First-principles data

compound; symmetry; system; method; cell volume per atom [Å³ per atom]; observed
HfIrSi; Pnma; -; GGA-PBE; 15.9; -
FeZr2Hf3Sb3; P-62m; -; r²SCAN+rVV10; 20.2; -
Ni2Ac2O5; Pmmm; -; r²SCAN+U; 13.3; -
PdCs2Br5; P4/mmm; -; r²SCAN+rVV10; 36.2; -
alpha-quartz-type BeF2; -; -; GGA-PBEsol; 11.3; volume = 11.21 Å³/atom (100 K, diffraction)
LaScB2O6; R-3c; -; r²SCAN; 11.8; -
Th3Gd4O12; P-1; -; r²SCAN; 15.5; -
NbCs3Se4; I-43m; -; GGA-PBE; 42.9; NbCs3Se4 (Pnma): volume = 39.27 Å³/atom (293 K, diffraction)
CrLiSe2; Fd-3m; -; r²SCAN; 18.4; -
Ca2VO4; Pnma; -; r²SCAN+U; 14.5; -
Ni4MnSc; Cmmm; -; r²SCAN; 13.1; -
Al6Ni3Si; I4/mmm; -; r²SCAN; 14.1; -
RhLuSe3; Pnma; -; r²SCAN; 20.4; -
CuK4O4; I-42m; -; r²SCAN; 24.3; -
Pt3S2Br2; Immm; -; r²SCAN+rVV10; 21.6; -
TlCs4IBr4; I4/m; -; GGA-PBE; 49.7; -
WVGdO6; P312; -; r²SCAN; 12.6; -
Fe4O6·3H2O; P1; -; r²SCAN+rVV10; 8.4; -
SnIr3Li4C; P3; -; r²SCAN; 14.1; -
LiRbSi2O5; Cc; -; r²SCAN; 17.1; -
Pb5Mg; R-3c; -; r²SCAN; 29.7; -
La2NiFeO6; Pmma; -; r²SCAN+U; 11.8; -
Al2CaSiO6; C2; -; r²SCAN; 10.5; -
NiCs2Br6; Fm-3m; -; GGA-PBE; 36.1; -
Nd3LaGe2S2; I4/mmm; -; r²SCAN+rVV10; 26.3; -
TlPO3; Pnma; -; r²SCAN+rVV10; 15.9; -
ReVO6; R3; -; r²SCAN+rVV10; 11.7; -
Bi2O2S; Pnnm; -; r²SCAN+rVV10; 17.6; -
CsCu2CrSe4; Ama2; -; r²SCAN; 26.9; -
Pr2Li7C; C2/m; -; r²SCAN+rVV10; 22.6; -
Ti2Mo2N3; R-3m; -; r²SCAN; 10.6; -
AlCa3N3; Cmcm; no spin; r²SCAN; 15.7; -